Crystal  Space group  System  Method  Remark  Result  lab value
AlMoNiRu  P4mm, tetragonal  -  MACE-MPA-0 (machine-learned potential)  -  enthalpy of formation -0.31 eV/atom  -
Br4Cs3K  Pm-3m, cubic  -  DFT-PBEsol  -  electron band mass 0.38 m_e  -
AlInSi  F-43m, cubic  -  PBEsol+D3(BJ)  -  volume 20.7 Å3/atom  -
chalcopyrite AsGa2P  I-42d, tetragonal  -  DFT-HSE06  -  calculated bandgap 2.13 eV  AsGa2P (alloy, F-43m): band gap = 2.0 eV (300 K)
B2HfV  P4/mmm, tetragonal  -  DFT-r2SCAN  -  calculated bandgap 0.00 eV  -
L12 Co3Ta  Pm-3m, cubic  +1% uniaxial strain parallel to [001]  DFT-PBEsol  -  electron-phonon resistivity at 300 K 11.7 μΩ cm  -
CNaOP  R3m, rhombohedral  -  DFT-r2SCAN  doubtful  volume 20.2 Å3/atom  -
AlN3ScY  P3m1, trigonal  -  DFT-PBEsol  -  volume 11.2 Å3/atom  -